Within DFT (r2SCAN), the Fe-Ir compound Fe5Ir7 (space group I-4m2) is found to have a density of 16.75 g/cm³, an energy above competing phases of 96 meV/atom, a cohesive energy of 6.18 eV/atom and a states at Fermi level of 0.85 per eV per atom.
Within Boltzmann equation in r2SCAN, with Ca's mass set to 87.6, CaBe2As2 (calcium beryllium arsenide) (space group P-3m1) (temperature: 300, mass of: Ca, mass: 87.6) is found to have a share of the lattice thermal conductivity that is tunnelling between modes at 300 K by the Boltzmann equation in r2SCAN, with one element's mass changed of 0.44 %, a share of the heat-carrying phonons' scattering that is by four-phonon collisions at 300 K by the Boltzmann equation in r2SCAN, with one element's mass changed of 18.5 %, a free path beyond which half of the heat is carried at 300 K by the Boltzmann equation in r2SCAN, with one element's mass changed of 42.9 nm, a lattice thermal conductivity along a at 300 K by the Boltzmann equation in r2SCAN, with one element's mass changed of 21.64 W/(m K), a lattice thermal conductivity along b at 300 K by the Boltzmann equation in r2SCAN, with one element's mass changed of 21.64 W/(m K) and a lattice thermal conductivity along c at 300 K by the Boltzmann equation in r2SCAN, with one element's mass changed of 13.69 W/(m K).
Within DFT (r2SCAN), the (105) surface of BaBi2Ta2O9 (space group I4/mmm) (remark: may be polar) is found to have a surface energy of 1.27 J/m2.
TiOF (space group P4/mmm) was studied in DFT (r2SCAN), where its volume equals 10.7 Å³/atom.
Within HSEsol, Ge3Te4 (space group R-3m) is found to have a volume of 26.4 Å³/atom.
Within DFT (r2SCAN), Cs3Tl(SO4)2 (space group P-3m1) is found to have a calculated band gap of 4.78 eV.
Within hybrid DFT (HSE06), SrCrReO6 (strontium chromium rhenium oxide) (space group P312) is found to have a calculated least direct gap of 2.44 eV.
Within DFT (r2SCAN), the (112) surface of YIr3P (space group I4mm) is found to have a surface energy of 1.68 J/m2.
Within DFT (r2SCAN), the (201) surface of MgAg6Sn (space group P4/mmm) is found to have a work function of 4.38 eV.
the Ba-Sn compound Ba3Sn2 (space group P43212) was studied in r2SCAN+rVV10, where its calculated band gap equals 0.64 eV.
YAlSe3 (yttrium aluminum selenide) (space group Pnma) was studied in DFT (r2SCAN), where its volume equals 21.4 Å³/atom.
Within DFT (r2SCAN), Bi2Mg4O9 (bismuth magnesium oxide) (space group P-3c1) is found to have a magnetic moment of 0.00 μB/atom.
Gd2InSbO7 (space group Imma) was studied in hybrid DFT (HSE06), where its calculated band gap equals 3.95 eV. As measured, Gd2InSbO7 (cubic pyrochlore, Fd-3m) has a band gap of 2.9 eV (powder, UV-visible absorption).
ordered Mg0.5Hg0.5Te (space group R3m) was studied in G0W0 from r2SCAN, where its electrons' onset of fast impact ionisation by G0W0 equals 5.96 eV, its calculated band gap by G0W0, as the ionisation rates use it equals 1.19 eV, its holes' onset of fast impact ionisation by G0W0 equals 3.8 eV and its lifetime of electrons 15 eV above the conduction bottom by G0W0 equals 0.55 fs.
Fe2Zn (space group P-3m1) was studied in r2SCAN+rVV10, where its shear modulus equals 67 GPa and its Young's modulus equals 174 GPa.
Within DFT (r2SCAN), Hg2ZnTe3 (mercury zinc telluride) (space group Cc) is found to have a shear modulus of 17 GPa and a Young's modulus of 45 GPa.
ordered Mg0.25Cd0.75Se (space group P-43m) was studied in perturbation theory (r2SCAN), where its electronic permittivity, as AMSET was given it equals 5.7.
Within DFT (r2SCAN), CaIn2N2 (calcium indium nitride) (space group R-3m) is found to have a volume of 16.3 Å³/atom.
Within DFT (r2SCAN), Ba2SnSe3F2 (space group Pnma) is found to have a calculated band gap of 2.21 eV. As measured, Ba2SnSe3F2 (orthorhombic) has a band gap of 2.49 eV.
Within r2SCAN0, BaZnGaF7 (space group P21/c) is found to have an electronic permittivity of 2.23, a lowest optical vibration at Γ of 35 cm⁻¹ and a highest vibration at Γ, with the longitudinal shift of 592 cm⁻¹.
Within rev-vdW-DF2, HgZrS2 (space group R-3m) is found to have a volume of 24.9 Å³/atom.
Within DFT (r2SCAN), CaGeTe2 (space group Pm) is found to have a shear modulus of 18 GPa and a Young's modulus of 46 GPa.
Within DFT (r2SCAN), the (010) surface of Y-Ag-In compound YAgIn2 (space group Cmcm) is found to have a work function of 4.17 eV.
the V-Mo compound V3Mo (space group Fm-3m) was studied in DFT (r2SCAN), where its magnetic moment equals 0.00 μB/atom.